Computed values

DFT (PBEsol) gives orthorhombic AlTaO₄ (aluminum tantalate) [Cmc2₁] (shear strain of +2.25% between the [001] and [010] directions) (remark: doubtful) a mh* (harmonic average over directions) of 1.258 m0. DFT (PBEsol) gives monoclinic B₄AsSb₃ [Cm] (at p = 0.5 GPa) a calculated direct band gap of 1.038 eV. DFT-LDA gives ZrNbC [P2/m] an average of the 3 shortest interatomic distances from the Zr site of 2.276 Å. r2SCAN meta-GGA gives tetragonal YAgTe₂ [P4̄2₁m] a length of lattice vector a of 7.160 Å, a c-axis length of 4.671 Å, a theoretical density of 6.268 g cm⁻³ and an avg. NN distance rNN of 2.930 Å. In experiments on it, a = 7.126 Å and the density is 6.45 g/cm³ (tetragonal, AgGdTe2 type, X-ray). DFT (PBE) gives a freestanding sheet of V₂O₅ (vanadium pentoxide) (uniaxially strained by +2.4% along a shortest lattice vector, transverse dimensions unchanged) (remark: doubtful) a mh* (harmonic average over directions) of 4.820 m0. DFT (PBEsol) gives monoclinic Ti₅NbN₆ [C2/m] ((001) plane strained biaxially by -1.5%) a maximum first-shell bond length around niobium of 2.164 Å and a lattice strain perpendicular to the (001) planes of 0.967 %. PW91 gives MoB2 [P63/mmc] (at 8 GPa) a DOS within ~0.4 eV of EF of 0.287 states/eV per atom. DFT (PBEsol) gives cubic PdNi₃ [Fm3̄m] a V/N of 11.7 A^3/atom.